DFT results

## orthorhombic La3LuBiSb3 [Amm2]
HSE results
N(E) within ~0.2 eV of EF: 0.075 states/eV per atom

## monoclinic Sc3S4 [C2/m], -2.25% biaxial strain in the (010) plane, other dimensions held
AM05 results
N(E) within ~0.2 eV of EF: 0.282 states/eV per atom

## hexagonal Zr3In [P63/mmc], on the lattice of Ti3In
MS1 results
N(E) within ~0.2 eV of EF: 0.796 states/eV per atom

## tetragonal CaLaCd [I4mm]
rMS-RPBEl results
N(E) within ~0.2 eV of EF: 1.063 states/eV per atom
average vF: 2.619 10⁵ m/s

## MgTi4N5 [Immm]
r²SCAN+SOC results
N(E) within ~0.2 eV of EF: 0.314 states/eV per atom

## monoclinic ordered Zr0.5Ti0.5Se2 [P2/m]
LDA (VWN) results
N(E) within ~0.2 eV of EF: 0.221 states/eV per atom

## Y3IrAl3SnGe [P-6], -1.5% uniaxial strain along [11-20]
SOGGA results
N(E) within ~0.2 eV of EF: 0.265 states/eV per atom

## tetragonal Ta7Ni [I4/mmm]
rSCAN results
N(E) within ~0.2 eV of EF: 0.712 states/eV per atom

## Ca2Pd2Al [Fdd2]
GGA-PBEsol results
N(E) within ~0.2 eV of EF: 0.488 states/eV per atom

## tetragonal UIrGa5 [P4/mmm], +1% uniaxial strain along [100]
GGA-PBEsol results
N(E) within ~0.2 eV of EF: 0.589 states/eV per atom
strain energy: 1.135 meV/atom
uniaxial stress (+ tensile, − compressive): 2.098 GPa

## orthorhombic In2BSbAs2 [Imm2]
LDA results
N(E) within ~0.2 eV of EF: 0.139 states/eV per atom

## tetragonal BaPbIrGe2 [I4mm]
LDA (VWN) results
N(E) within ~0.2 eV of EF: 0.375 states/eV per atom

## tetragonal ScZrBi [I4/mmm], -4.5% biaxial strain in the (110) plane, other dimensions held
LDA (VWN) results
N(E) within ~0.2 eV of EF: 0.962 states/eV per atom

## trigonal HfNbSi2C4 [P3m1]
LAK results
N(E) within ~0.2 eV of EF: 0.350 states/eV per atom

## trigonal TaHf2S2Se4 [P3m1]
TASK results
N(E) within ~0.2 eV of EF: 0.261 states/eV per atom

## trigonal LaTiNi2Ge2 [P-3m1], +3% biaxial strain in the (0001) plane, other dimensions held
GGA-PBEsol results
N(E) within ~0.2 eV of EF: 0.721 states/eV per atom
strain energy: 28.25 meV/atom
average in-plane stress (σxx + σyy)/2 (tensile > 0): 8.730 GPa

## orthorhombic Ir2PtNi [Pmm2]
HSE results
N(E) within ~0.2 eV of EF: 0.807 states/eV per atom
average vF: 4.441 10⁵ m/s

## rhombohedral InCoS2 [R-3m]
mBEEF results
N(E) within ~0.2 eV of EF: 0.354 states/eV per atom
average vF: 3.764 10⁵ m/s

## monoclinic WPtS2Se2 [Cm]
HSE06+D3(BJ) results
N(E) within ~0.2 eV of EF: 0.321 states/eV per atom

## RhCo6 [C2/m]
TM results
N(E) within ~0.2 eV of EF: 1.055 states/eV per atom
spin polarization near EF: -68.10 %
maximum local spin moment: 1.802 Bohr magnetons

## Mn4Ni5 [I4/mmm]
LDA (VWN) results
remark: not the ground state
N(E) within ~0.2 eV of EF: 1.132 states/eV per atom
spin polarization near EF: 42.30 %
maximum local spin moment: 2.677 Bohr magnetons

## Zr4W [I4/m], on the lattice of Ta4W
r²SCAN+SOC results
N(E) within ~0.2 eV of EF: 1.038 states/eV per atom

## MnFe3PdPt5 [Pmm2], on the lattice of MnFe3PdNi5
r²SCAN results
remark: doubtful: it relaxed to a cell whose proportions differ from the given one's by over 8%
N(E) within ~0.2 eV of EF: 0.588 states/eV per atom
spin polarization near EF: -26.96 %
Voigt–Reuss–Hill shear modulus: 144.6 GPa
Young's modulus (Voigt–Reuss–Hill average): 394.5 GPa
maximum local spin moment: 3.668 Bohr magnetons
Poisson's ratio (Voigt–Reuss–Hill average): 0.364

## tetragonal La2TbAg [I4/mmm]
HSE results
N(E) within ~0.2 eV of EF: 0.889 states/eV per atom
spin polarization near EF: -4.28 %
maximum local spin moment: 6.230 Bohr magnetons

## TiNi4Al5 [P4/mmm], -1% biaxial strain in the (001) plane
HSE12 results
N(E) within ~0.2 eV of EF: 0.248 states/eV per atom

## cubic Fe6PtPd [Fm-3m], +1.5% uniaxial strain along [001], other dimensions held
WC results
N(E) within ~0.2 eV of EF: 1.059 states/eV per atom
spin polarization near EF: -69.77 %
maximum local spin moment: 2.720 Bohr magnetons
strain energy: 2.095 meV/atom
uniaxial stress (+ tensile, − compressive): 3.154 GPa

## rhombohedral LuNi4Ga2Al [R-3m]
HISS results
N(E) within ~0.2 eV of EF: 0.335 states/eV per atom

## UCu2Si2 [P4/nmm], +2% biaxial strain in the (100) plane
HSE results
N(E) within ~0.2 eV of EF: 0.225 states/eV per atom
spin polarization near EF: 20.77 %
maximum local spin moment: 2.017 Bohr magnetons
lab value: unstrained UCu2Si2 (I4/mmm): ordered moment 2 μB (for U, neutron powder diffraction)

## rhombohedral BaMoF6 [R-3]
LDA results
remark: doubtful: the average over energy may be far from the value at the Fermi level itself, and can even change the other way
N(E) within ~0.2 eV of EF: 0.974 states/eV per atom

## rhombohedral MoB3 [R-3m], on the lattice of CrB3
MS2 results
N(E) within ~0.2 eV of EF: 0.202 states/eV per atom

## hexagonal V2MoSe4Te2 [P-6m2]
rev-vdW-DF2 results
N(E) within ~0.2 eV of EF: 0.490 states/eV per atom
spin polarization near EF: -36.56 %
maximum local spin moment: 0.855 Bohr magnetons

## cubic PdAl2 [Fm-3m]
r²SCAN-L results
N(E) within ~0.2 eV of EF: 0.390 states/eV per atom
average vF: 10.48 10⁵ m/s